Compound, Space group, Functional, Volume [A^3/atom], observed
La2PdO4, "Cmce, #64", r2SCAN, 15, La2PdO4 (I4/mmm): volume = 14.82 Å³/atom (diffraction)
Cu4Zn3Ga2, "R-3m, #166", r2SCAN, 14, -
Ti4Sn2CN, "P-3m1, #164", r2SCAN, 15, -
LaYbOs2Si2, P4mm, r2SCAN, 20, -
SrGeP2, "I-42d, #122", r2SCAN, 24, -
LaNiSiH, "P4/nmm, #129", r2SCAN, 16, -
Sc3CoGa3Si2, "P-62m, #189", r2SCAN, 16, -
Pt2AuGa2, "P4/mbm, #127", r2SCAN, 16, -
BaLa2VN4, "Cmcm, #63", r2SCAN, 18, -
Y3NiGa2Al3, "P-62m, #189", r2SCAN, 19, -
Co2P, Fm-3m, r2SCAN, 11, Co2P (Pnma): volume = 10.92 Å³/atom (diffraction)
MnRhP, "Pnma, #62", r2SCAN, 13, -
In3SnS6, "P21/m, #11", r2SCAN+rVV10, 22, -
Y2TiMnSi2, "P-4m2, #115", r2SCAN, 20, -
Li4SrCu3F12, "Im-3, #204", r2SCAN, 10, -
LaAg6F12, "R-3, #148", r2SCAN, 16, -
MgZn11Al, "C2/m, #12", r2SCAN, 15, -
Ba2Mg12Au7, P-6, r2SCAN, 22, -
CaRuAl11, "C2/m, #12", r2SCAN, 17, -
LaYTe6, "Amm2, #38", r2SCAN+rVV10, 31, -
BaRh, "Pnma, #62", r2SCAN, 30, -
Mg3Ag6Zn, "P21/m, #11", r2SCAN, 17, -
Ba3Rh3In, "Cmcm, #63", r2SCAN, 27, -
AcBiSnO6, P-31c, r2SCAN, 16, -